Simulation summary

According to r²SCAN, Li2TlBiI4Br2 (P1) has a volume of 38.2 Å³ per atom.

According to HSE06, ZrHfC2 (R3m) has a volume of 16.1 Å³ per atom.

According to PBEsol, Sc2MgO4 (R3m) has a volume of 12.0 Å³ per atom.

At the HSE06 level, Ag4Pb2S2Te3Se (P1) shows a volume of 30.5 Å³ per atom.

At the WC level, α-aluminium shows a volume of 16.2 Å³ per atom. Experimentally, Al (Fm-3m) has a volume of 16.41 Å³/atom (diffraction).

According to vdW-DF3-opt1, Cd5SSe3Te (R3m) has a volume of 29.0 Å³ per atom.

At the vdW-DF2 level, ZrSiC2 (P6_3mc) shows a volume of 14.1 Å³ per atom.

According to LDA, GaAlB2P4 (Pm) has a volume of 15.5 Å³ per atom.

According to PET-OMAD-S (machine-learned potential), NaCl-type tin monoarsenide (at 1 GPa) has a volume of 23.0 Å³ per atom.

At the MACE-MPA-0 (machine-learned potential) level, NbVRu (Cm) shows a volume of 15.1 Å³ per atom.

At the r²SCAN+D3(BJ) level, Sn5GeAs6 (Cm) shows a volume of 27.2 Å³ per atom.

At the AM05 level, TiRuIr6 (P4/mmm) shows a volume of 13.9 Å³ per atom.

At the PBEsol level, InAlN2 (Pmn2_1) (-0.8% [010] uniaxial strain) shows a volume of 12.7 Å³ per atom.

At the r²SCAN+D4 level, CaCu2SiS4 (I-42m) shows a volume of 19.3 Å³ per atom.

According to r²SCAN, TiPtCu2 (I4/mmm) has a volume of 13.5 Å³ per atom.

At the r²SCAN level, CaGaH5 (P2_1) shows a volume of 10.6 Å³ per atom.